{"compound": "bismuth oxysulfide (Bi2O2S)", "space_group": "P-3m1", "system": "-1% (0001) biaxial strain", "method": "DD-r2SCANH", "computed E_g (direct) [eV]": 2.890}
{"compound": "silver copper thallium sulfide (AgCuTl2S4)", "space_group": "I-42m", "method": "HISS", "computed E_g (direct) [eV]": 0.695, "hole conductivity effective mass (directional harmonic mean) [m₀]": 0.266}
{"compound": "indium gallium aluminum phosphide (InGaAlP3)", "space_group": "C2221", "method": "DD-PBE0+SOC", "computed E_g (direct) [eV]": 2.238}
{"compound": "calcium bismuth oxide (CaBi2O6)", "space_group": "P-31m", "system": "+1% (0001) biaxial strain", "method": "DFT-PBEsol", "computed E_g (direct) [eV]": 1.173}
{"compound": "Ba3In2As3P", "space_group": "C2", "system": "at 3 GPa", "method": "PBEsol+D3(BJ)", "computed E_g (direct) [eV]": 0.809}
{"compound": "calcium strontium sulfide (CaSr3S4)", "space_group": "Cmmm", "method": "r2SCAN0", "computed E_g (direct) [eV]": 4.383}
{"compound": "NaLu2NbO6", "space_group": "R3", "method": "DFT-PBEsol", "computed E_g (direct) [eV]": 3.740}
{"compound": "magnesium zinc oxide (MgZnO2)", "space_group": "R3m", "system": "-1% (0001) biaxial strain", "method": "HSE06@PBE", "computed E_g (direct) [eV]": 3.481, "expt.": "MgZnO2 (alloy, P63mc): band gap 4.5 eV (film)"}
{"compound": "Sr3SSe2", "space_group": "P-3m1", "system": "-0.5% [1-100] uniaxial strain", "method": "DFT-PBEsol", "computed E_g (direct) [eV]": 2.590}
{"compound": "Cs3FI2", "space_group": "P-3m1", "system": "in the unit cell of Cs3FBr2", "method": "TASK", "computed E_g (direct) [eV]": 6.488}
{"compound": "Cs2KRbCa4Sb4", "space_group": "I4mm", "system": "-1.5% uniaxial strain along [100], other dimensions held", "method": "DFT-HSE06", "computed E_g (direct) [eV]": 2.241}
{"compound": "zinc blende beryllium telluride", "system": "ε_biax = +2.4% in the (110) plane, all other strains zero", "method": "HSE12s", "computed E_g (direct) [eV]": 4.119, "expt.": "unstrained BeTe (F-43m): smallest direct gap 4.1 eV (298 K)"}